Simulation summary

As measured, WMoS2Se2 (alloy, P63/mmc) has an optical gap of 1.74 eV (nanostructure, UV-Vis absorbance). When a neutral S vacancy (site 4 of 4) in WMoS2Se2 (space group P3m1) (36-atom cell) is calculated with HSE06@PBE, the computed widest gap near the Fermi level is 0.597 eV and the computed gap between filled and empty levels is 0.597 eV.
We ran PBE+D4 on a sheet of Ga2TeSe (space group P-3m1) (3 layers) and found that its mean electron mass is 0.13 electron masses.
When PtF4 (Fdd2) is measured, the formation enthalpy is -681.2 kJ/mol (at 298 K, by solution calorimetry). We ran SevenNet-l3i5 (machine-learned potential) on PtF4 (platinum tetrafluoride) (space group #43) and found that its energy of formation is -1.26 eV per atom.
We ran DFT-PBEsol on Mg2ZnCuO4 (space group Pm) and found that its density of states within about 0.4 eV of the Fermi level is 0.357 states/eV per atom, its spin polarisation near the Fermi level is -59.09 % and its largest spin moment on one atom is 0.553 μB.
Experiment gives SiO2 (P3221) a volume of 12.58 Å³/atom (298 K, diffraction). When SiO2 (silica) (space group #33) is calculated with DFT-PBEsol, the volume is 15.2 Å³ per atom.
In the lab, TiO2 (phase not stated) shows an ionisation energy of 7.3 eV. When the (010) surface of brookite TiO2 (space group Pbca) (9.2 Å film) is calculated with DFT-PBEsol, the ionization potential is 7.92 eV.
Experimentally, bulk CuInTe2 (I-42d) has a band gap of 0.95 eV. When a freestanding sheet of CuInTe2 (copper indium telluride) (space group #115) (1-layer-thick film) is calculated with PBE+D3(BJ), the computed band gap is 0.82 eV.
In the lab, AuSe (α, C2/m) shows a band gap of 0.6 eV (bulk). When α-gold monoselenide (space group #12) is calculated with PBE+D3(BJ), the computed band gap is 0.00 eV.
When a neutral Ga-on-Al antisite defect in Ga3AlP4 (space group #156) (32-atom host supercell, chemical potentials taken from the elemental phases) is calculated with PBE+D3(BJ) (remark: doubtful: it includes the strain energy of another functional's geometry), the defect formation energy is 0.37 eV.
When an Au-on-Cd substitution in a sheet of CdBr2 (cadmium bromide) (1 out of 12) is calculated with DFT-HSE06, the ionization potential is 7.09 eV.
When BiSbSeTe2 (space group #11) is calculated with HSE06@PBE, the computed smallest direct gap is 0.599 eV.
When TaWS4 (space group #51) is calculated with r2SCAN+SOC, the density of states within about 0.4 eV of the Fermi level is 0.365 states/eV per atom.
We ran DFT-PBEsol on the (10-10) surface plane of WC (tungsten carbide) (space group #194) (slab thickness = 7.6 Å) and found that its density of states within about 0.2 eV of the Fermi level is 0.337 states/eV per atom.
We ran DFT-PBEsol on the (010) surface plane of Nb2AsP (space group #44) (slab thickness = 3.4 Å) and found that its ionization potential is 4.92 eV.
We ran PBE+D3(BJ) on a freestanding sheet of 2H-WSSe (1-layer-thick film) and found that its cleavage energy is 0.59 J/m².
Measurements on undoped CuBS2 (I-42d) find a band gap of 3.61 eV (powder, UV-Vis diffuse reflectance). When a Cl-on-S substitution in chalcopyrite CuBS2 (1 out of 16) is calculated with MS2, the computed widest gap near the Fermi level is 0.882 eV and the computed gap between filled and empty levels is 0.043 eV.